crystal & symmetry & system & method & remark & result & lab value \\
\hline
B2 TaRu & - & at 3 GPa & r2SCAN-L & - & mean atomic volume 15.7 Å^3/atom & TaRu (Pm-3m) at ambient pressure: volume 16.19 Å³/atom (diffraction) \\
triclinic C$_{14}$H$_{20}$MnN$_{2}$O$_{10}$ & P-1, no. 2 & - & r2SCAN meta-GGA & doubtful: it includes the strain energy of another functional's geometry & ΔE$_{f}$ -0.62 eV atom⁻¹ & - \\
CdBe2HgS4 & I-42m & - & HSE06 hybrid DFT & - & calculated lowest direct band-gap energy E$_{dir}$ 2.681 eV; hole effective mass (harmonic mean over directions) 0.422 m₀ & - \\
rhombohedral InGa$_{4}$PAs$_{4}$ & R3m, no. 160 & at 2 GPa & GW (G0W0 from r2SCAN) & - & calculated VBM–CBM gap 1.21 eV & - \\
CsScH2P2O8 & P21/c & +1.5% uniaxial strain along [100] & MACE-MPA-0 (machine-learned potential) & - & mean atomic volume 13.7 Å^3/atom & unstrained CsScH2P2O8 (P21/c): volume 12.88 Å³/atom (295 K, diffraction) \\
Fe2CoB2 & Immm & at 5 GPa & N12 & - & density of states within about 0.2 eV of the Fermi energy 0.799 states/eV per atom; spin polarisation near the Fermi level -28.82 %; maximum spin magnetic moment on a single atom 1.532 Bohr magnetons & - \\
L21 MnRu$_{2}$Sb & - & - & HSE06 hybrid DFT & - & mean atomic volume 14.9 Å^3/atom & - \\
orthorhombic Ta$_{3}$Co$_{4}$Ge$_{4}$ & Immm, no. 71 & - & GGA-PBEsol & - & ΔE$_{f}$ -0.37 eV atom⁻¹ & - \\
Hf2Ru3N5 & I4/mmm & - & GGA-PBEsol & doubtful: two programs disagree under PBEsol & maximum spin magnetic moment on a single atom 0.907 Bohr magnetons & - \\
triclinic Cu$_{2}$Ga$_{4}$S$_{6}$IBr & P1, no. 1 & - & r2SCAN meta-GGA & doubtful & hole effective mass (harmonic mean over directions) 1.182 m₀ & - \\
YGaCu2O2Se2 & P4mm & - & r2SCAN meta-GGA & - & density 6.312 g/cm³; mean distance to the closest neighbouring atom 2.269 angstrom; length of lattice vector a 3.765 angstrom; unit cell dimension c 8.828 angstrom; average Ga-site bond length (4 nearest neighbors) 2.021 angstrom & - \\
monoclinic HfTi$_{2}$S$_{6}$ & C2/m, no. 12 & on the lattice of HfZr2S6 & HSE06+D3(BJ) & - & calculated lowest direct band-gap energy E$_{dir}$ 1.294 eV & - \\
rhombohedral Pb$_{4}$CdS$_{2}$Se$_{3}$ & R3m, no. 160 & at 2 GPa & GW (G0W0 from r2SCAN) & - & calculated lowest direct band-gap energy E$_{dir}$ 0.775 eV & - \\
TaWN & P4/nmm & - & OFR2 & - & density of states within about 0.2 eV of the Fermi energy 0.260 states/eV per atom & - \\
SrSiF & R-3m & - & HSEsol & - & CBM effective mass 0.28 m₀ & - \\
InAl3AsSb3 & Pmm2 & on the lattice of InAl3PSb3 & MACE-MPA-0 (machine-learned potential) & - & G$_{VRH}$ 23.65 GPa; modulus of elasticity (Hill average) 62.98 GPa; VRH Poisson's ratio 0.331; longitudinal sound velocity v$_{l}$ (polycrystalline) 4.500 km s⁻¹; polycrystalline shear wave velocity 2.260 km s⁻¹; Debye temperature derived from elastic moduli 247.0 K & - \\